DFT-PBE run on IrRh2Al3 (C2/m), (001) surface plane, 6.3 Å slab finished: work function = 4.71 eV
DFT-r2SCAN run on YTi2Ga4 (I4/mmm), (101) surface, 12.5 Å film finished: work function = 4.51 eV
DFT-r2SCAN run on PtGe, (010) film, about 7 Å thick, with Pd for the outermost Pt finished: work function = 4.70 eV
DFT-PBEsol run on W2Mo (Fmmm), (010) surface plane, 4.5 Å slab finished: work function = 4.61 eV
PW91 run on CoPtSi2 (Pmc21), (010) surface, 5.9 Å film finished: work function = 4.76 eV
rSCAN run on tantalum digermanide (TaGe2) (P6222), (0001) surface plane, 9.1 Å slab finished: work function = 4.50 eV
DFT-PBEsol run on CoFe, (110) thin film, thickness ≈ 8 Å finished: work function = 4.98 eV
DFT-PBE run on ordered Zr0.5Ti0.5N (Pmmn), (010) surface plane, 4.5 Å slab finished: work function = 2.65 eV
PBEsol+SOC run on Ru, (0001) film, about 9 Å thick, with Rh for the outermost Ru finished: work function = 5.21 eV
DFT (LDA) run on ordered PtGe0.5Si0.5 (P21/m), (010) surface plane, 3.7 Å slab finished: work function = 5.11 eV
PW91 run on Ni3GeSi2 (Pmmn), (001) surface, 14.3 Å film finished: work function = 4.19 eV
DFT-PBEsol run on indium antimonide (InSb), (100) thin film, thickness ≈ 12 Å finished: work function = 4.42 eV
DFT (LDA) run on Sn2Ge2H, 2D form, Br substitution at the outermost H sites (remark: doubtful) finished: work function = 5.79 eV
PW91 run on WRuO4 (Cmmm), (010) surface plane, 10.3 Å slab finished: work function = 5.05 eV
AM05 run on Pd2Pt4Ge3 (Amm2), (010) surface plane, 5.8 Å slab finished: work function = 4.89 eV
DFT-PBEsol run on hcp Au (P63/mmc), (0001) surface, 7.2 Å film finished: work function = 5.33 eV [observed: Au (Fm-3m): work function 5.3 eV (approximate)]
DFT-PBEsol run on TiAl (P-6m2), (11-20) surface, 8.5 Å film finished: work function = 3.44 eV
DFT-PBE run on TiRe, (010) thin film, ~9 Å thick ({110} of the parent cubic lattice), outermost Ti replaced by Hf finished: work function = 4.41 eV
DFT-PBE run on Mg3Au (P63/mmc), (0001) surface plane, 8.6 Å slab finished: work function = 3.20 eV
DFT-PBE run on L10 AgAu, (101) surface plane, 9.6 Å slab finished: work function = 4.84 eV
DFT-PBEsol run on TaZrN, (100) thin film, thickness ≈ 8 Å finished: work function = 3.88 eV
optB86b-vdW run on TiTaGe2Si2 (C2), (100) surface, 8.6 Å film finished: work function = 4.51 eV
vdW-DF-cx run on TiMoN2 (P-3m1), (10-10) surface plane, 5.0 Å slab finished: work function = 4.18 eV
vdW-DF-cx run on SrCo2As2 (I4/mmm), (101) surface plane, 3.8 Å slab (remark: doubtful) finished: work function = 4.16 eV
DFT-PBEsol run on RuPdGeSi (P21), (100) surface, 4.8 Å film (remark: doubtful: the cells may differ in a second way, such as a distortion that only some of them made, so their differences needn't come from the stated change) finished: work function = 4.53 eV
rev-vdW-DF2 run on Hf2TiC3 (I4/mmm), (001) surface, 13.5 Å film (remark: doubtful) finished: work function = 4.27 eV
DFT-PBE run on ScTaGe4 (F222), (110) surface plane, 8.9 Å slab finished: work function = 3.83 eV
LAK run on iridium(III) selenide (Ir2Se3) (Pbcn), (010) surface plane, 9.5 Å slab finished: work function = 5.09 eV
DFT-PBE run on ordered Sn0.5Si0.5S0.5Te1.25Se0.25, 2D form (remark: doubtful) finished: work function = 4.99 eV
DFT-PBE run on platinum ditelluride (PtTe2) (P-3m1), (10-10) surface plane, 14.0 Å slab finished: work function = 4.37 eV [observed: PtTe2 (1T, P-3m1): work function 4.65 eV (single crystal, (001) face, ultraviolet photoelectron spectroscopy)]
DFT-r2SCAN run on ordered Sn0.5Ge0.5 (Pmma), (001) surface plane, H-terminated 18.8 Å slab finished: work function = 4.62 eV
WC run on B20 nickel monosilicide, (001) surface plane, 11.3 Å slab finished: work function = 4.77 eV [observed: NiSi (Pnma): work function 4.82 eV]